DFT results

Formula; Space group; System; Theory; Atomic volume [Å³/atom]; experimental value
B2NP; Pmc21; +1.2% biaxial strain in the (001) plane; rSCAN; 8.8; -
K5RbOTe2; No. 107; -; r²SCAN+D3(BJ)-ATM; 33.4; -
Li2SiS3; No. 36; -; DFT-PBEsol; 19.2; -
Ge5S3Te2; C2/m; -; SevenNet-l3i5 (machine-learned potential); 22.9; -
La2InCd; No. 123; -; PET-MAD-S 1.6 (machine-learned potential); 30.2; -
Zr5TiO3; No. 157; -; SevenNet-0 (machine-learned potential); 14.9; -
Pb4CdSTe4; No. 166; -; DFT-HSE06; 31.5; -
CaThBr6; No. 12; -; HSE06+D3(BJ); 34.2; -
Zr4GaSi; I422; -; DFT-PBEsol; 19.3; -
Ag2Te; No. 194; -; DFT (LDA); 20.9; Ag2Te (P21/c): volume = 22.56 Å³/atom (297 K, diffraction)
Hf2P2TeSe; No. 44; -; DFT-r2SCAN; 20.0; -
AgAuGa4; No. 123; -; DFT-HSE06; 19.5; -
SrMnGe; P4/nmm; -; SevenNet-0 (machine-learned potential); 27.9; volume = 24.26 Å³/atom (diffraction)
CoMo3; Immm; +0.5% uniaxial strain along [001]; EAM (force field); 15.0; -
ScZrRh2; Fm-3m; -; SevenNet-l3i5 (machine-learned potential); 17.6; -
Mg2Cd4TeSSe4; No. 12; ε_biax = -2.25% in the (001) plane; AM05; 21.7; -
Pb4SnTe5; No. 166; -; GFN1-xTB (tight binding); 29.2; -
Ti5Ga; No. 65; -; DFT-HSE06; 16.6; -
antiperovskite Co3InN; -; -; PET-OMat-S (machine-learned potential); 11.4; -
Sn3Pt2S8Se2; No. 156; under uniaxial strain of -1.5% in the [11-20] direction; optB86b-vdW; 21.7; -
NaPtPS4; No. 140; 1 GPa; PET-OMAD-S+D3(BJ) (machine-learned potential); 20.2; -
InGa3Al4P8; R3m; -; DFT (LDA); 20.5; -
Al5PAsSb3; No. 44; -; DFT-PBEsol; 25.9; -
HfTiMoPd; No. 99; -; optB88-vdW; 17.1; -